{"formula": "Ag2ZnAsSeS3", "sg": "Cm", "case": "ordering with Cm symmetry, 67% of pairs unlike", "xc": "r2SCAN", "mean atomic volume [Å3/atom]": 22.9}
{"formula": "Li2TiF6", "sg": "P4_2/mnm", "case": "+2.4% equibiaxial strain in (100)", "xc": "PBEsol", "mean atomic volume [Å3/atom]": 10.9, "lab value": "unstrained Li2TiF6 (P42/mnm): volume 10.64 Å³/atom (diffraction)"}
{"formula": "Be12V", "sg": "I4/mmm", "xc": "PET-OMat-S (machine-learned potential)", "mean atomic volume [Å3/atom]": 8.3}
{"formula": "B19 TiPd", "case": "-2.4% axial strain in the [100] direction", "xc": "PBEsol", "mean atomic volume [Å3/atom]": 15.0, "lab value": "unstrained TiPd (Pm-3m): volume 16.08 Å³/atom (diffraction)"}
{"formula": "Ge3C2", "sg": "I-4m2", "case": "pressurized to 6 GPa", "xc": "GFN1-xTB (tight binding)", "mean atomic volume [Å3/atom]": 14.2}
{"formula": "HfTaSiGe", "sg": "P2_1/m", "xc": "PBEsol", "mean atomic volume [Å3/atom]": 16.5}
{"formula": "InGaAl5As7", "sg": "R3m", "xc": "GFN1-xTB (tight binding)", "mean atomic volume [Å3/atom]": 22.5}
{"formula": "Fe2B3", "sg": "Cmcm", "xc": "MACE-MPA-0 (machine-learned potential)", "mean atomic volume [Å3/atom]": 7.4}